triclinic Br1 Cl5 Cs2 Ga2 (space group P1), +1% biaxial strain in the (001) plane
functional: PBEsol+D3
calculated band gap: 3.55 eV

orthorhombic Cu2 S3 Si1 (space group Imm2)
functional: DFT-HSE06
calculated band gap: 1.15 eV
experiment: Cu2 S3 Si1 (Cc): band gap 2.56 eV (powder)

hexagonal tantalum diboride, +2.4% biaxial strain in the (10-10) plane
functional: vdW-DF-cx
calculated band gap: 0.00 eV
experiment: unstrained TaB2 (P6/mmm): band gap 0 eV (metallic, no gap)

rhombohedral scandium indium aluminum nitride (Sc2In2Al3N7) (space group R3m)
functional: revPBE0
calculated band gap: 2.76 eV